Simulation summary

r²SCAN gives Pb3Ti3O6(BO3)2 in P31m a volume of 13 Å^3/atom.

r²SCAN+rVV10 predicts that LiCaSi in P-6m2 has a volume of 21 Å^3/atom.

r²SCAN+rVV10 gives α-Hg3S2Cl2 in I213 a volume of 26 Å^3/atom. Measurements on it find a volume of 25.52 Å³/atom (diffraction).

r²SCAN gives TlAsTe2 in P2/c a volume of 32 Å^3/atom.

PBEsol gives Ti3Ni15Ru5P6 in Cm a volume of 12 Å^3/atom.

r²SCAN+rVV10 predicts that cubic perovskite KPaO3 has a volume of 16 Å^3/atom.

r²SCAN gives HfTi3As2 in I4mm a volume of 17 Å^3/atom.

r²SCAN+rVV10 predicts that Ag3CuBr4 in P-43m has a volume of 28 Å^3/atom.

r²SCAN predicts that Rb2UO4 (rubidium monouranate) in I4/mmm has a volume of 19 Å^3/atom.

r²SCAN predicts that LiTa3Au2H4 in P4/mmm has a volume of 11 Å^3/atom.

r²SCAN gives TmRuGe in Pnma a volume of 18 Å^3/atom.

r²SCAN+rVV10 gives Li5TiP3 in C2/m a volume of 17 Å^3/atom.

r²SCAN predicts that CaErGa in Pnma has a volume of 27 Å^3/atom.

r²SCAN predicts that CaHfPt2As2 in P63/mmc has a volume of 20 Å^3/atom.

r²SCAN predicts that ScHfN2 in R-3m has a volume of 11 Å^3/atom.

r²SCAN gives TlVTeO5 in P1 a volume of 19 Å^3/atom.

HSE06+D3 predicts that NaCdP in Pnma has a volume of 20 Å^3/atom.

r²SCAN gives LuTiNbO6 in Cm a volume of 13 Å^3/atom.

r²SCAN+rVV10 predicts that K3PS4 (potassium tetrathiophosphate) in Pnma has a volume of 26 Å^3/atom. In the lab, it shows a volume of 26.93 Å³/atom (diffraction).

r²SCAN predicts that BSeBr in Pnma has a volume of 27 Å^3/atom.

r²SCAN predicts that NaHoTi2O6 in Pm has a volume of 11 Å^3/atom.

r²SCAN+rVV10 gives InAlSi2Te6 in R3 a volume of 30 Å^3/atom.

HSE06 predicts that Hg2Si2O5 in C2 has a volume of 19 Å^3/atom.

vdW-DF-cx gives PtTe in R-3m a volume of 23 Å^3/atom. As measured, PtTe (R-3m) has a volume of 22.65 Å³/atom (diffraction).

r²SCAN+rVV10 predicts that TlPb3Se3F in P3m1 has a volume of 27 Å^3/atom.

r²SCAN gives MgTcAs in P4/nmm a volume of 17 Å^3/atom.

r²SCAN gives RbLu2F7 in I-4m2 a volume of 18 Å^3/atom.

r²SCAN gives NaZn2GaO4 in I-42m a volume of 12 Å^3/atom.

HSE06 predicts that CaBePH in P4/nmm has a volume of 14 Å^3/atom.

r²SCAN gives Mg2AgAl in I4/mmm a volume of 19 Å^3/atom.

r²SCAN predicts that SrPtP in P-6m2 has a volume of 22 Å^3/atom.

r²SCAN+D4 gives CuHgSeBr in Pmma a volume of 26 Å^3/atom. Measurements on it find a volume of 25.45 Å³/atom (diffraction).